First-principles data

## tetragonal LaNiIrAs$_2$ (lanthanum nickel iridium arsenide) [P4/nmm]
r²SCAN results
incompressibility: 145 GPa

## monoclinic C$_{14}$H$_{10}$ClNO$_2$ [Cc]
HSE06 results
computed minimum direct energy gap: 3.87 eV
computed energy gap including spin-orbit interaction: 3.84 eV

## BaBeBr4 [Pnna]
HSE06 results
computed minimum direct energy gap: 5.78 eV
computed energy gap including spin-orbit interaction: 5.73 eV

## tetragonal Ga2 S4 Sb1 [I4/m]
r²SCAN+rVV10 results
CBM effective mass: 8.40 m₀

## orthorhombic Np1 O6 Rb1 Sb1 [Imma]
r²SCAN+U results
Sb 5s orbital occupancy per atom: 0.7
centroid of the occupied Sb 5s PDOS (E$_{VBM}$ = 0): -7.99 eV
Sb 5p orbital occupancy per atom: 1.0
centroid of the occupied Sb 5p PDOS (E$_{VBM}$ = 0): -4.62 eV
O 2p orbital occupancy per atom: 4.7
centroid of the occupied O 2p PDOS (E$_{VBM}$ = 0): -2.24 eV

## CoInAs [Pmn21]
r²SCAN results
elastic constant C$_{44}$: 86.3 GPa
elastic constant C$_{55}$: 56.1 GPa
elastic constant C$_{66}$: 43.6 GPa

## orthorhombic Ba1 Ce1 I1 O2 [Cmcm]
r²SCAN+U results
computed band gap E$_g$: 1.35 eV

## tetragonal Ba2 F2 Ni1 Te2 [P$\bar{4}$m2]
HSE06 results
computed band gap E$_g$: 0.00 eV

## monoclinic intermetallic MgAg$_4$Al$_3$ [C2/m]
r²SCAN results
reflectivity (450 nm): 70 %
reflectivity (550 nm): 67 %
reflectivity (633 nm): 66 %
reflectivity (650 nm): 65 %

## K2UCl6 [P-1, triclinic]
HSE06 results
maximum absolute local magnetic moment on U (atomic-sphere integration): 1.87 μ_B

## Nb2Ru5SnB2 [P4/mbm]
r²SCAN results
Re(ε) at 633 nm: 18
dielectric loss factor ε″ at 633 nm wavelength: 30

## monoclinic C1 Fe3 Ge1 [C2/c]
r²SCAN results
average net Bader charge per Fe atom: 0.57 e
average net Bader charge per Ge atom: -0.30 e
average net Bader charge per C atom: -1.40 e

## Hf6RhTe2 [P-62m]
r²SCAN results
density of states at the Fermi level with spin-orbit coupling: 0.52 per eV per atom

## triclinic C$_{19}$H$_{14}$O$_2$ [P$\bar{1}$]
r²SCAN+rVV10 shifted to the HSE06 gap results
long-wavelength refractive index: 1.81
electronic part of the relative permittivity (ε$_{el}$): 3.28
index of refraction at 589 nm: 1.86
zero-frequency electronic birefringence Δn(0): 0.256
birefringence value (Δn) at λ = 589 nm: 0.287
Abbe no.: 21

## hexagonal intermetallic ErPt$_2$Sn [P6$_3$/mmc]
r²SCAN results
wavelength at the reflectance minimum: 460 nm
reflectivity at the dip wavelength: 32 %

## orthorhombic intermetallic Pd$_5$In$_2$Al [Pbam]
r²SCAN results
mean imaginary dielectric constant ε₂ due to interband transitions at wavelengths of 800 to 2500 nm: 55

## tetragonal intermetallic SrAu$_3$Be [P4/nmm]
r²SCAN results
ε″ (interband, 3 eV): 7.8
ε″ (interband, 5 eV): 3.9

## orthorhombic TaNbO$_5$ (tantalum niobium oxide) [Pnma]
r²SCAN results
volume per atom: 17.9 Å³ per atom

## NiIrB [F-43m]
r²SCAN results
mean atoms-in-molecules (AIM) basin volume for Ni: 9.6 Å3
mean atoms-in-molecules (AIM) basin volume for Ir: 16.6 Å3
mean atoms-in-molecules (AIM) basin volume for B: 6.3 Å3

## trigonal Rb$_3$PbMn$_2$Br$_9$ (rubidium lead manganese bromide) [P$\bar{3}$m1]
r²SCAN+U+rVV10 results
electron density-of-states effective mass: 0.38 m₀
effective DOS N$_c$ (T = 300 K): 5.9e+18 cm^-3
energy separation to the next conduction band of the same spin: 0.62 eV
effective mass of holes: 1.5 m₀
density-of-states mass m$_d$* for holes: 2.4 m₀
effective density of states in the valence band at 300 K: 9.2e+19 cm^-3

## trigonal ZrPd$_2$P$_2$ (zirconium palladium phosphide) [P$\bar{3}$m1]
r²SCAN results
zirconium electric field gradient (V$_{zz}$): 1.03 ×10²¹ V/m²
η$_Q$(Zr): 0.00
Zr NQCC (absolute value): 4.40 MHz
highest pure quadrupole resonance frequency of zirconium: 1.32 MHz
phosphorus electric field gradient (V$_{zz}$): 0.13 ×10²¹ V/m²
η$_Q$(P): 0.00

## rhombohedral Bi1 C2 Zr4 [R$\bar{3}$m]
r²SCAN results
saturation magnetization: 0.043 T
spin polarisation P(E$_F$): 47 %

## monoclinic ordered Ga$_{0.5}$Al$_{0.5}$PO$_4$ [C2]
r²SCAN results
incompressibility: 15 GPa
measured: Ga0.5Al0.5PO4 (alloy, C2221): bulk modulus = 19 GPa (synchrotron X-ray diffraction in a diamond anvil cell)

## rhombohedral NpZr$_3$N$_6$ (neptunium zirconium nitride) [R$\bar{3}$]
r²SCAN results
N 2p orbital occupancy per atom: 3.9
centroid of the occupied N 2p PDOS (E$_{VBM}$ = 0): -2.60 eV